Calculated properties

cubic CdTe by LDA+U → mean atomic volume 33 Å^3/atom; vs experimental value: volume 34.01 Å³/atom (diffraction)
Mg$_{6}$S$_{4}$SeTe in No. 156 by DFT-PBE → mean atomic volume 26 Å^3/atom
Sc$_{2}$AlN$_{3}$ in No. 71 by mBJ → harmonic average of the effective mass of holes over crystal directions 0.447 mₑ
ordered AlP$_{0.5}$As$_{0.5}$ in No. 31, with the lattice vectors of Ga$_{2}$PAs by SCAN → computed direct band gap 2.016 eV
VB$_{2}$ in No. 194 by DFT-PBE → enthalpy of formation -0.6 eV/atom; vs experimental value: VB2 (P6/mmm): formation enthalpy -203.67 kJ/mol, or -0.70363 eV/atom (298 K)
CdSn$_{3}$O$_{4}$ in No. 99, with the lattice vectors of MgSn$_{3}$O$_{4}$ by rev-vdW-DF2 → stiffness matrix element C11 70.98 GPa, stiffness matrix element C12 80.11 GPa, stiffness matrix element C13 12.13 GPa, stiffness matrix element C33 24.31 GPa, stiffness matrix element C44 -67.29 GPa
SnSi$_{5}$C$_{6}$ in No. 156, +2.4% [0001] uniaxial strain, lateral dimensions fixed by DFT-PBE → harmonic average of the effective mass of holes over crystal directions 0.596 mₑ, energy relative to the unstrained structure 9.421 meV/atom, uniaxial normal stress (compression negative) 10.86 GPa
MgGeO$_{2}$ in No. 99 by LDA (VWN) → harmonic average of the effective mass of holes over crystal directions 1.684 mₑ